We ran rSCAN on zinc-blende AlAs (F-43m) and found that its theoretical direct band gap is 2.584 eV. In experiments on it, the smallest direct gap is 3.13 eV (Gamma-Gamma).
When CuAl (Amm2) is calculated with HSE06, the ΔHf is -0.05 eV/atom. In the lab, CuAl (C2/m) shows a formation enthalpy of -9.5 kcal/mol (298 K).
We ran PET-OMAD-S (machine-learned potential) on Co₄Al₅Si₃ (P-43m) and found that its shear sound speed (polycrystalline) is 3.631 km/s and its θD from the mean sound velocity is 504.8 K.
When Cd₂Mg₂SSe₃ (P3m1) is calculated with MACE-MPA-0 (machine-learned potential), the c44 is 13.80 GPa, the ν_VRH is 0.341, the isotropic aggregate VP is 3.977 km/s, the shear sound speed (polycrystalline) is 1.952 km/s and the θD from the mean sound velocity is 215.6 K.
When KLi₂Sb (R3m) is calculated with PBEsol, the compression modulus is 18 GPa.
When ZnAl₂O₄ spinel (-2.25% uniaxial deformation along [111]) is calculated with PBEsol, the theoretical direct band gap is 3.911 eV.
When YPt₃B₂ (P6/mmm) is calculated with PET-OMat-S (machine-learned potential) (remark: without LO-TO splitting), the highest optical phonon frequency at Γ is 501 cm-1.
When AgCuIn2Se4 (I-4) (+4.5% shear strain between [001] and [100]) is calculated with r2SCAN, the min. optical phonon freq. at Γ (imag. as negative) is 38.86 cm-1.
When CaRhAl₅ (P4/mmm) is calculated with HSE06, the cell volume per atom is 18.1 Å³ per atom.
When InGa₃P₄ (R3m) is calculated with PET-MAD-S 1.6 (machine-learned potential), the ΔHf is -0.46 eV/atom.
We ran r2SCAN on WCuNi₂ (I-4m2) and found that its ρ(300 K) is 39.8 uOhm cm.
When CdCN₂ (I-42d) is calculated with PBEsol, the electron effective mass m* is 0.83 mₑ.
We ran PET-OMAD-S (machine-learned potential) on Ba₂PtH₄ (I4/mmm) and found that its cell volume per atom is 16.7 Å³ per atom.
We ran LDA on Al₅P₂AsN₂ (I-4m2) (external pressure of 3 GPa) and found that its theoretical direct band gap is 1.650 eV.
We ran SG4 on Sn₅SSe₃Te (R3m) and found that its cell volume per atom is 26.3 Å³ per atom.
We ran r2SCAN on MgZnSSe (Pmm2) and found that its ΔHf is -1.22 eV/atom.
We ran r2SCAN+D3(BJ) on chalcopyrite CuBS₂ (remark: without LO-TO splitting) and found that its highest optical phonon frequency at Γ is 665 cm-1.
We ran r2SCAN on TlAuI₂ (C2/m) and found that its theoretical direct band gap is 2.475 eV.
When cubic BN ((111)-plane biaxial strain: +1%, cell clamped out of plane) is calculated with GLLB-SC, the theoretical direct band gap is 11.15 eV. Measurements on BN (hexagonal (layered), P63/mmc) find a smallest direct gap of 6.42 eV (film, 300 K, photocurrent excitation spectroscopy).
When Cu3SbS2Te2 (Cmm2) is calculated with MS-PBEl (remark: doubtful: it includes the strain energy of another functional's geometry), the ΔHf is 0.05 eV/atom.
When TiNiSb (P4/nmm) is calculated with HISS+SOC, the min. optical phonon freq. at Γ (imag. as negative) is 64.69 cm-1.
We ran revTPSS on cubic perovskite LiTaO₃ and found that its theoretical band-gap energy is 2.37 eV. Measurements on LiTaO3 (R3c) find a band gap of 4.8 eV.
We ran r2SCAN on Ga₂Al₃P₃As₂ (Imm2) and found that its theoretical direct band gap is 1.904 eV.
When YAgTe2 (C2/m) is calculated with PBEsol (remark: doubtful: it relaxed to a cell whose proportions differ from the given one's by over 8%), the static k value is 27.7.
We ran r2SCAN+D3(BJ) on Zr3Te5Se (R3) and found that its theoretical band-gap energy is 0.00 eV.
When Cs₂CaMgAs₂ (P-4m2) is calculated with PBEsol, the static k value is 12.4.
We ran r2SCAN on GaAlB₂N₄ (R3m) (remark: without LO-TO splitting) and found that its highest optical phonon frequency at Γ is 1162 cm-1.
When LaHf2Ga2 (I4/mmm) is calculated with rVV10, the density of states N(E) averaged over approximately EF ± 0.2 eV is 1.182 states/eV per atom.
We ran PBEsol+D3(BJ) on Au₆LiAg (Cmmm) and found that its density of states N(E) averaged over approximately EF ± 0.2 eV is 0.285 states/eV per atom.
We ran r2SCAN+SOC on HfTi₃ (P4/mmm) and found that its density of states N(E) averaged over approximately EF ± 0.2 eV is 1.540 states/eV per atom and its average vF is 3.343 10⁵ m/s.
When TaWSe2Te2 (P3m1) is calculated with rVV10, the min. optical phonon freq. at Γ (imag. as negative) is 18.13 cm-1.
When Ga₂ZnSnN₄ (Pm) is calculated with PBEsol (remark: without LO-TO splitting), the highest optical phonon frequency at Γ is 684 cm-1.